[rMS-RPBEl] Ti6C2O (P42/mnm), (001) surface, 4.6 Å film (remark: doubtful: it includes the strain energy of another functional's geometry): surface energy per unit area = 3.05 J/m2
[HSE06] Cu₂ZnSiS₃Se(010) surface (Cm), 7.4 Å film: surface energy per unit area = 0.47 J/m2
[r2SCAN+D3(BJ)-ATM] Hf₃Ti₃GeSi₂(101̄0) surface (P6̄2m), 18.1 Å film: calculated band gap Eg = 0.00 eV
[r²SCAN] SrAc2S2H4 (I4/mmm), (100) surface, 4.2 Å film: surface energy per unit area = 0.73 J/m2
[v2-sregTM] HfGe₂(0001) surface (P6₂22), 21.0 Å film: N(E) within ~0.2 eV of EF = 0.450 states/eV per atom
[MS1] In₆TaVO₈ (Pmm2) (remark: doubtful: it includes the strain energy of another functional's geometry): ΔE_mix vs. Imm2 In₃VO₄ and Imm2 In₃TaO₄ = -1.190 meV per atom
[r²SCAN] SrRuRhP2 (I-4m2), (100) surface, 3.9 Å film: surface energy per unit area = 1.40 J/m2
[HSE03] SrZnO₂(100) surface (Pnma), 14.5 Å film (remark: doubtful: the cells may differ in a second way, such as a distortion that only some of them made, so their differences needn't come from the stated change): calculated Eg (direct) = 2.252 eV; vs experiment: SrZnO2 (Pnma): band gap 3.95 eV (nanostructure, optical absorption edge)
[PBEsol] zinc-blende CdSe(110) surface (F4̄3m), 10.8 Å film: E_vac − E_CBM = 4.44 eV; vs experiment: CdSe (P63mc): electron affinity 4.87 eV (photoemission ionisation energy minus band gap)
[r²SCAN] stannite-type Cu₂HgSnSe₄, substitutional silicon impurity at the tin site, 1 in 5: substitutional energy = -0.04 eV
[HSE06+D3(BJ)] WMo3S3Se5 (Cm), neutral S-on-Mo antisite (next to 2 S and 4 Se), 24-atom cell: calculated largest spacing between adjacent energy levels near the Fermi level = 0.521 eV, calculated occupied-unoccupied gap = 0.284 eV
[LDA] CuAl₅(101) surface (P4/mmm), 5.4 Å film (remark: doubtful: it includes the strain energy of another functional's geometry): surface energy per unit area = 1.20 J/m2
[MACE-MPA-0+D3(BJ) (machine-learned potential)] K4Ta3BiO12 (Im-3m), neutral O interstitial, 40-atom cell, from the pure elements: E_f = 1.98 eV
[GAM] D019 Fe₃Ga(101̄0) surface, 4.4 Å film (remark: doubtful: it includes the strain energy of another functional's geometry): surface energy per unit area = 1.87 J/m2
[PBEsol] VNi₂Si₃ (P4̄m2), neutral silicon-on-vanadium antisite defect, 24-atom cell: N(E) within ~0.4 eV of EF = 0.560 states/eV per atom, spin polarization near EF = 10.64 %, net μ_spin per cell = 1.088 μ_B, maximum local spin moment = 0.541 μ_B
[PBEsol] CrGe₂(001) surface (Pnma), 8.2 Å film: magnetization M = 0.45 Bohr magnetons per atom
[PBEsol] HfCo₄Ge₆(001) surface (I4̄2m), 8.5 Å film: vacuum work function = 4.96 eV
[r²SCAN] NbNiCuAl(110) surface (F4̄3m), 4.2 Å film: vacuum work function = 4.49 eV
[PBEsol] PbZrO3 (R-3c): average volume per atom = 13.9 Å³ per atom; vs experiment: PbZrO3 (Pbam): volume 14.25 Å³/atom (300 K, diffraction)
[r²SCAN] Zr₃Ta₂Ti₃Si₈ (Pm), neutral missing titanium atom (site 2 of 3), 32-atom cell, from the pure elements: E_f = 2.86 eV
[r²SCAN] TiVSi₄(001) surface (C2/m), 21.2 Å film: average nearest-neighbor distance = 2.450 Å, film thickness t from the outermost nuclear positions = 19.63 Å, separation of the closest pair of atoms = 2.347 Å
[HSE06] HfZrN2 (Pmmn), neutral N vacancy, 32-atom cell: N(E) within ~0.4 eV of EF = 0.246 states/eV per atom
[rev-vdW-DF2] SnPt₂SSe₅ (P3m1), neutral missing selenium atom (site 2 of 5), 36-atom cell, from the pure elements (remark: doubtful: it includes the strain energy of another functional's geometry): E_f = 2.07 eV
[SevenNet-l3i5 (machine-learned potential)] alpha-Li₂IrO₃ (remark: without LO-TO splitting): highest optical phonon frequency at Γ = 638 cm-1; vs experiment: highest zone-centre phonon 640 cm⁻¹ (powder, micro-Raman)